Calculated properties

| crystal | symmetry | functional | remark | formation energy per atom [eV atom⁻¹] | measured |
|---|---|---|---|---|---|
| Ag2NaCl3 | Immm | r2SCAN | - | -1.04 | - |
| ordered AlP0.5As0.5 | C2/m | r2SCAN | - | -0.37 | - |
| ordered In0.2Ga0.8N | Imm2 | r2SCAN | - | -0.51 | - |
| Cu2Rh4WMo | Cmmm | PBEsol | doubtful: it relaxed to a cell whose proportions differ from the given one's by over 8% | -0.14 | - |
| GaNa4I5 | C2/m | WC | doubtful: it includes the strain energy of another functional's geometry | -1.23 | - |
| tellurium dioxide (TeO2) | C2 | SevenNet-0 (machine-learned potential) | - | -1.04 | TeO2 (P43212): formation enthalpy -1.115 eV/atom (298.15 K) |
| Sr2PbO4 | Pbam | r2SCAN+rVV10 | - | -2.34 | formation enthalpy -1565 kJ/mol (powder, 298.15 K, isoperibol solution calorimetry in 6M HCl) |
| BaCuO2 | P4/mmm | PBEsol | - | -1.71 | - |
| SnMgGe2O4 | I4mm | rVV10 | - | -1.56 | - |
| Al2GaMn | I4/mmm | LAK | doubtful: it includes the strain energy of another functional's geometry | -0.11 | - |
| Pb2Cs2BrCl5 | Cm | PBEsol | - | -1.54 | - |
| HfAlSe | P4/nmm | PBEsol | - | -0.80 | - |